Calculated properties

With GFN1-xTB (tight binding), we obtain for SiGe7 (space group P-43m) a VRH shear modulus G of 35.03 GPa, a Hill Young's modulus EH of 90.30 GPa, a ΔH_mix from the Fd-3m end members Si and Ge of -19.05 meV/atom, a Poisson's ratio νH in the Hill approximation of 0.289, an empirically predicted hardness HV of 5.290 GPa and a polycrystalline P-wave velocity of 5.045 km s⁻¹.
Calculations on a sheet of In6Se5S (space group Cm, #8) (2L) with PBE+D3(BJ) yield an energy of cleavage of 0.32 J/m2.
Calculations on the Sn2Ge3Se2Te3(010) surface (space group Cm, #8) (6.3 Å slab) with PBE yield an ionisation energy of 4.43 eV.
With SevenNet-0 (machine-learned potential), we obtain for RbSrAu10 (space group P6/mmm, #191) an elastic constant C44 of 14.79 GPa, a maximum zone-centre vibrational frequency of the computational cell of 154.8 1/cm, an alloy formation enthalpy from the P6/mmm parent compounds RbAu5 and SrAu5 of 4.423 meV/atom, a Poisson's ratio νH in the Hill approximation of 0.396, a polycrystalline P-wave velocity of 2.763 km s⁻¹ and a S-wave velocity of the polycrystalline material of 1.148 km s⁻¹.
Calculations on a neutral S vacancy (site 2 of 2) in SnSSe (space group P3m1) (24-atom cell, from the pure elements) with PET-MAD-S 1.6 (machine-learned potential) (remark: doubtful: it includes the strain energy of another functional's geometry) yield a formation energy of 1.72 eV.
Calculations on Ga substituting for Si (next to 4 Si and 4 Zr) in ZrSi2 (space group Cmcm) (under +1.2% of biaxial strain in the (001) plane, 1 in 20) with LDA yield a density of states within about 0.4 eV of the Fermi energy of 0.226 states/eV per atom.
With LDA, we obtain for a P_S center (next to 3 Zr) in ordered Zr0.5Ti0.5S2 (space group P-3m1, #164) (site fraction 1/16) (remark: doubtful: it includes the strain energy of another functional's geometry) a ΔE_sub of 2.37 eV.
With PBEsol, we obtain for the zircon-type BNbO4(110) surface (6.7 Å slab) an ionisation energy of 7.72 eV.
Calculations on S substituting for Cl in ZrNCl (space group R-3m) (1 in 8) with PBE+D3(BJ) yield a total spin magnetic moment of the cell of 0.924 Bohr magnetons and a highest spin magnetic moment among all atomic sites of 0.194 Bohr magnetons.
With PBEsol, we obtain for the MgZn2-type HfAl2(10-10) surface (4.5 Å slab) a mean nearest-neighbour (NN) spacing of 2.687 Å, a film thickness t from the outermost nuclear positions of 3.338 Å and a minimum atomic pair distance r_min of 2.500 Å.
Calculations on a Mn_Zn center (site 3 of 3) in ordered Mg0.4Zn0.6O (space group R3m, #160) (11.1% Mn-doped) with PBEsol yield a total spin magnetic moment of the cell of 4.962 Bohr magnetons and a highest spin magnetic moment among all atomic sites of 4.265 Bohr magnetons.
With r²SCAN, we obtain for the Li2RhPtGa4(10-10) surface (space group R-3m, #166) (3.8 Å slab) a work function of 3.83 eV.
Calculations on the TiAl4(001) surface (space group Immm, #71) (14.0 Å slab) with PET-OMat-S (machine-learned potential) yield a specific surface energy of 1.45 J/m2.
Calculations on TiTaV2O8 (space group P2/m, #10) with r²SCAN yield a density of states within about 0.4 eV of the Fermi energy of 0.408 states/eV per atom, a degree of spin polarisation around EF of 98.09 % and a highest spin magnetic moment among all atomic sites of 1.432 Bohr magnetons.
With PBE+U, we obtain for the (110) surface of β-Mn2V2O7 (space group C2/m) (5.1 Å film) a conduction band minimum below the vacuum level of 4.29 eV. Experiment gives Mn2V2O7 (phase not stated) an electron affinity of 3.9 eV (film, n-type, undoped, UPS and optical gap).
Calculations on the (11-20) surface of Ta2BP (space group R-3m) (10.0 Å film) with PBE yield a density of states within about 0.2 eV of the Fermi energy of 0.370 states/eV per atom.
With r²SCAN, we obtain for the (100) surface of Lu2Pd2In (space group P4/mbm) (11.4 Å film) a mean nearest-neighbour (NN) spacing of 2.821 Å, a film thickness t from the outermost nuclear positions of 9.852 Å and a minimum atomic pair distance r_min of 2.745 Å.
Calculations on the anticotunnite sodium sulphide(001) surface (12.5 Å slab) with MACE-MPA-0+D3(BJ) (machine-learned potential) yield a specific surface energy of 0.69 J/m2.
Calculations on a sheet of Sn2Ge2H (fluorine replacing the outermost hydrogen) with PBE yield a work function of 7.50 eV.
With SCAN, we obtain for a Vac_Si⁰ center in α-cristobalite silicon dioxide (space group P41212, #92) (Si-rich limit, 24-atom supercell) (remark: doubtful: it includes the strain energy of another functional's geometry) a formation energy of 16.88 eV.
With PET-OMat-S (machine-learned potential), we obtain for a Na_Mg⁰ center in KNaMg2As2 (space group P4mm, #99) (24-atom supercell, referenced to the pure elements) a formation energy of 1.14 eV.
Calculations on the Ba2LaNbO6(010) surface (space group C2/m, #12) (6.1 Å slab) with PBE yield a mean nearest-neighbour (NN) spacing of 2.146 Å, a film thickness t from the outermost nuclear positions of 4.992 Å and a minimum atomic pair distance r_min of 1.842 Å.
With PET-OMAD-S (machine-learned potential), we obtain for In2GaAlSb2As2 (space group Cm, #8) a heat of formation of -0.15 eV/atom.
With PBE, we obtain for the ordered In0.8Al0.2P(11-20) surface (space group R3m, #160) (4.1 Å slab) a computed energy gap of 1.94 eV. Experimentally, In0.8Al0.2P (P63mc) has a band gap of 1.8 eV (nanostructure, 300 K, broad cathodoluminescence peak assigned to the shell).
Calculations on Al4SiO8 (space group C2/m, #12) with MACE-MPA-0 (machine-learned potential) yield a bulk modulus B of 187 GPa. When Al4SiO8 (mullite, Pbam) is measured, the bulk modulus is 167.5 GPa (single crystal, 298 K, derived from single-crystal elastic constants, resonant ultrasound spectroscopy).
With PBE+D3, we obtain for In2AlAs3 (space group I-4m2, #119) a computed max. energy gap near EF of 0.239 eV and a computed highest occupied to lowest unoccupied eigenvalue gap of 0.239 eV.
Calculations on Cs2AgGaCl6 (space group P-3m1, #164) with PBE+D3(BJ) yield an effective mass of electrons of 0.73 m_0.
Calculations on LiLaAg2 (space group P4/mmm, #123) with PBE yield a density of states within about 0.4 eV of the Fermi energy of 0.612 states/eV per atom.
With PBE+D3(BJ), we obtain for a sheet of alpha-vanadium(V) oxide (2L) an ionisation energy of 8.77 eV.
With LDA, we obtain for 1T-NiTe2 (space group P-3m1) (remark: doubtful: it includes the strain energy of another functional's geometry) a heat of formation of -0.28 eV/atom. When NiTe2 (P-3m1) is measured, the formation enthalpy is -21 kcal/mol (298 K).
Calculations on Ba2TaSnO6 (space group Fm-3m) with PBE yield a S-wave velocity of the polycrystalline material of 2.990 km s⁻¹ and a Debye temperature from elastic wave velocities of 397.0 K.
Calculations on SrHfZn2Cd2Sb4 (space group P2/m, #10) with PBE yield a computed energy gap of 0.00 eV.